Crystal	Symmetry	Case	Theory	Mean atomic volume [Å³/atom]	lab value
TiHfCN	No. 160	-	PET-OMat-S (machine-learned potential)	11.1	-
Ru7Al	I4/mmm	-	DFT-PBEsol	13.5	-
Pb5HgSe6	No. 12	-1.5% biaxial strain in the (001) plane	DFT-r2SCAN	28.2	-
CaF2-type PtAl2	-	-1% uniaxial strain along [111]	DFT-r2SCAN	17.1	unstrained PtAl2 (Fm-3m): volume 17.20 Å³/atom (diffraction)
Ti2CN	No. 12	-1.5% uniaxial strain along [100]	DFT-PBEsol	9.5	-
wurtzite-derived Mg2SbN3	No. 36	-	DFT-HSE06	13.4	-
MgCdZn4O6	No. 143	-	DFT-r2SCAN	12.5	-
α-NbO2	No. 88	+0.5% biaxial strain in the (001) plane	MACE-MPA-0 (machine-learned potential)	12.3	unstrained NbO2 (I41/a): volume 11.59 Å³/atom (diffraction)
Ba3Ag3AuIn2	No. 8	+1% biaxial strain in the (100) plane	DFT-r2SCAN	30.6	-
Ga5AgSeS7	No. 160	-	DFT-PBEsol	19.3	-
L12 Fe3Ga	-	-2.25% uniaxial strain along [111]	DFT-PBEsol	11.5	unstrained Fe3Ga (Pm-3m): volume 12.45 Å³/atom (diffraction)
Cd3SbI3	No. 221	-	PET-OMat-S (machine-learned potential)	34.0	-